Simulation summary

[vdW-DF-cx] CoNiZn2 [P4/mmm]: average volume per atom = 11 Å³/atom
[DFT-PBEsol] MoNiAl [P-6m2]: average volume per atom = 13 Å³/atom
[GAM] ZnPbSn2P3Sb [#1]: average volume per atom = 29 Å³/atom
[DFT-r2SCAN] TaVGe [I4/mmm]: average volume per atom = 15 Å³/atom
[r²SCAN+D3(BJ)] Zr4S5Te3 [#156]: average volume per atom = 26 Å³/atom
[MACE-MPA-0 (machine-learned potential)] Hf2SnBi3 [#115]: average volume per atom = 26 Å³/atom
[CHGNet 0.3.0 (machine-learned potential)] HfSi5C6 [R3]: average volume per atom = 11 Å³/atom
[MACE-MPA-0 (machine-learned potential)] BaSrCd2O2S2 [P3m1]: average volume per atom = 23 Å³/atom
[DFT-HSE06] Ba4Zn [#87]: average volume per atom = 52 Å³/atom
[DFT-HSE06] BaZnGa [#187]: average volume per atom = 30 Å³/atom
[DFT-PBEsol] Ta2Nb3C2N3 [P-6m2]: average volume per atom = 11 Å³/atom
[DFT-r2SCAN] LiGaGe [#216]: average volume per atom = 18 Å³/atom; vs experiment: LiGaGe (P63mc): volume 17.07 Å³/atom (diffraction)
[optPBE-vdW] Ta6RuCo [Pm-3]: average volume per atom = 17 Å³/atom
[DFT-PBEsol] InAl2P3 [Imm2]: average volume per atom = 22 Å³/atom
[r²SCAN+SOC] MoZr3Nb2N6 [#187]: average volume per atom = 11 Å³/atom
[PET-OMAD-S (machine-learned potential)] HfTiN2O [#107], -1.6% (110) biaxial strain: average volume per atom = 15 Å³/atom
[DFT-PBEsol] Y2CuAgC [#123]: average volume per atom = 18 Å³/atom
[DFT-PBEsol] Ga2SeS2 [#8]: average volume per atom = 24 Å³/atom
[DFT-HSE06] Cd5SnS4Se2 [P-3m1]: average volume per atom = 22 Å³/atom
[PET-OMat-S+D3(BJ) (machine-learned potential)] luzonite-type InGa3P4: average volume per atom = 21 Å³/atom
[PET-OMat-S+D3(BJ) (machine-learned potential)] NaBO2 [Cmc21], -3% uniaxial strain along [010] (remark: doubtful: it relaxed to a cell whose proportions differ from the given one's by over 8%): average volume per atom = 13 Å³/atom; vs experiment: unstrained NaBO2 (R-3c): volume 11.08 Å³/atom (diffraction)
[GFN1-xTB (tight binding)] Pb3CdTe4 [#123]: average volume per atom = 30 Å³/atom
[DFT-PBEsol] Mg4PtPdGe2 [#187]: average volume per atom = 18 Å³/atom
[DFT-r2SCAN] TiSiSb [#129]: average volume per atom = 18 Å³/atom